Calculated properties

perovskite praseodymium scandate by rVV10 => unit cell dimension a 5.866 Å, b-axis lattice constant 8.113 Å, cell parameter along the c axis 5.665 Å [experimental value: a = 5.78, b = 8.025, c = 5.608 Å (diffraction, on the paper's own axes)]
rhombohedral antimony triiodide (R-3) by vdW-DF2 => unit cell dimension a 7.788 Å, cell parameter along the c axis 21.465 Å [experimental value: a = 7.48, c = 20.9 Å (diffraction)]
delta-yttrium(III) sulfide by HSE06 hybrid DFT => unit cell dimension a 10.180 Å, b-axis lattice constant 4.030 Å, cell parameter along the c axis 17.588 Å, unit cell parameter beta 98.62 °
L21 GeMnRu2 by r2SCAN+D4 => unit cell dimension a 5.958 Å [experimental value: a = 5.985 Å (powder)]
rock-salt magnesia by vdW-DF3-opt2 => unit cell dimension a 4.222 Å [experimental value: a = 4.211 Å (rock salt)]
rock-salt tantalum monocarbide (Fm-3m) by HSE06+D3 => unit cell dimension a 4.408 Å [experimental value: a = 4.445 Å (rock salt)]
monoclinic cupric fluoride by DFT-LDA => unit cell dimension a 3.199 Å, b-axis lattice constant 4.501 Å, cell parameter along the c axis 5.237 Å, unit cell parameter beta 120.76 ° [experimental value: a = 3.302, b = 4.56, c = 5.352 Å (295 K, powder X-ray diffraction, on the paper's own axes)]
C15 Ir2Nd by PBE+D3 => unit cell dimension a 7.620 Å [experimental value: a = 7.605 Å (C15 Cu2Mg type)]
GdAgGe (P-62m) by optB88-vdW => unit cell dimension a 7.229 Å, cell parameter along the c axis 4.242 Å [experimental value: a = 7.165, c = 4.234 Å (diffraction)]
alpha-titanium aluminum carbide 312 by optB88-vdW => unit cell dimension a 3.080 Å, cell parameter along the c axis 18.605 Å [experimental value: a = 3.06, c = 18.66 Å (powder, X-ray diffraction)]
rock-salt thorium monocarbide by B3LYP => unit cell dimension a 5.419 Å [experimental value: a = 5.338 Å (NaCl type)]
cubic cesium tin trichloride by HSEsol => unit cell dimension a 5.519 Å [experimental value: a = 5.589 Å (powder XRD)]
CoLi3MnNiO6 (C2) by BEEF-vdW => unit cell dimension a 5.034 Å, b-axis lattice constant 8.674 Å, cell parameter along the c axis 5.061 Å, unit cell parameter beta 109.52 °
spherocobaltite (cobalt(II) carbonate) by vdW-DF3-opt2 => unit cell dimension a 4.653 Å, cell parameter along the c axis 14.692 Å [experimental value: a = 4.658, c = 14.958 Å (calcite type (cobalticalcite), 299 K, X-ray diffraction)]
A15 Cr3Ga (Pm-3n) by PBE+D3 => unit cell dimension a 4.547 Å [experimental value: a = 4.645 Å (Cr3Si type)]
Fe2O4Yb (R-3m) by r2SCAN+D3 => unit cell dimension a 3.432 Å, cell parameter along the c axis 24.897 Å [experimental value: a = 3.455 Å (Fe2O4Yb type, single crystal, X-ray diffraction)]
Sb2O3 (Fd-3m) by optB86b-vdW => unit cell dimension a 11.137 Å [experimental value: a = 11.16 Å (D6_1 (cubic), diffraction)]
monoclinic gallium(II) telluride by AM05 (remark: it relaxed far from the starting structure) => unit cell dimension a 22.877 Å, b-axis lattice constant 4.078 Å, cell parameter along the c axis 13.137 Å, unit cell parameter beta 123.04 ° [experimental value: a = 17.404, b = 4.077, c = 10.456 Å (on the paper's own axes)]
Ag2BaS4Sn (I222) by vdW-DF3-opt2 => unit cell dimension a 6.845 Å, b-axis lattice constant 7.161 Å, cell parameter along the c axis 8.071 Å [experimental value: a = 6.885, b = 7.122, c = 8.136 Å (single crystal, single-crystal X-ray diffraction, on the paper's own axes)]
Cs2HgCl4 (cesium tetrachloromercurate) (Pnma) by r2SCAN+rVV10 => unit cell dimension a 9.870 Å, b-axis lattice constant 7.431 Å, cell parameter along the c axis 13.136 Å [experimental value: a = 9.814, b = 7.602, c = 13.42 Å (295 K, diffraction, on the paper's own axes)]
CsIO3 (cesium iodate) (R3m) by revPBE+D3 => unit cell dimension a 6.706 Å, cell parameter along the c axis 8.349 Å [experimental value: a = 6.605 Å]
CsO8Te3Y (R-3) by HSEsol => unit cell dimension a 7.244 Å, cell parameter along the c axis 28.777 Å [experimental value: a = 7.377, c = 28.933 Å (298 K, diffraction)]
Mg4Nb2O9 (P-3c1) by revPBE => unit cell dimension a 5.243 Å, cell parameter along the c axis 14.257 Å [experimental value: a = 5.161, c = 14.028 Å (diffraction)]
ClNbO8Pb2Se2 (P21) by DFT (PBE) => unit cell dimension a 8.931 Å, b-axis lattice constant 5.497 Å, cell parameter along the c axis 10.980 Å, unit cell parameter beta 112.86 °